Simulation summary

compound & space group & functional & volume per atom [Å3/atom] & experiment \\
\hline
YLF (YLF) & - & r²SCAN & 11.9 & volume 11.93 Å³/atom (diffraction) \\
BaAgP & P6$_3$/mmc, no. 194 & r²SCAN & 26.2 & volume 25.76 Å³/atom (diffraction) \\
Hf$_2$IrTe$_2$ & R$\bar{3}$m, no. 166 & r²SCAN+rVV10 & 25.6 & - \\
Fe$_2$F$_7$ & I4/mmm, no. 139 & r²SCAN+U & 12.8 & - \\
Ni$_2$FeSbO$_6$ & R3, no. 146 & HSE & 10.5 & - \\
Co(OH)$_2$ (cobalt hydroxide) & C2/m, no. 12 & r²SCAN+U & 8.1 & - \\
TiTaOs$_2$ & P4/mmm, no. 123 & GGA-PBE & 15.5 & - \\
HfS$_2$ (hafnium disulfide) & P$\bar{3}$m1, no. 164 & GGA-PBE & 26.4 & - \\